Computed values

PBE predicts that BiIn3O6 (R3, #146) (+2% uniaxial strain along [11-20]) has an E(ε) − E(0) of 2.444 meV atom⁻¹ and a uniaxial tensile stress (negative in compression) of 2.927 GPa.

PBEsol gives HfTi3Si4 (Pm) (-3% uniaxial strain along [100]) a unit-cell parameter a of 4.884 Å, a b-axis lattice constant of 3.672 Å, a unit-cell parameter c of 6.631 Å, a ρ of 6.067 g/cm3, a mean nearest-neighbour (NN) spacing of 2.469 Å and a minimum distance from Hf to its nearest neighbors of 2.560 Å.

HSE06@PBE predicts that thortveitite-type In2Ge2O7 (-0.8% uniaxial strain along [100]) has a calculated Eg (direct) of 3.502 eV. When unstrained In2Ge2O7 (C2/m) is measured, the band gap is 4.43 eV.

PET-OMAD-S (machine-learned potential) predicts that B2 ZrRu (Pm-3m, #221) (+2.4% biaxial strain in the (001) plane) has a cell volume per atom of 17.4 Å³/atom. Experimentally, unstrained ZrRu (Pm-3m) has a volume of 17.16 Å³/atom (diffraction).

MACE-MPA-0 (machine-learned potential) gives Y2RhZn (P4/mmm, #123) (+1.5% biaxial strain in the (001) plane) an E(ε) − E(0) of 4.077 meV atom⁻¹ and a mean in-plane normal stress in the tension-positive convention of 2.047 GPa.

LDA gives CaAlMn2Bi4 (Pmm2) (on the lattice of CaMgMn2Bi4) a net magnetization of 0.00 μ_B/atom.

r²SCAN gives Ru2CoNi2Si10 (R3m) a density of electronic states g(E) within roughly 0.4 eV on either side of the Fermi level of 0.314 states/eV per atom.

PBEsol predicts that Pd2Ag7Cu3Sn4 (Pm) has a formation energy of -0.09 eV atom⁻¹.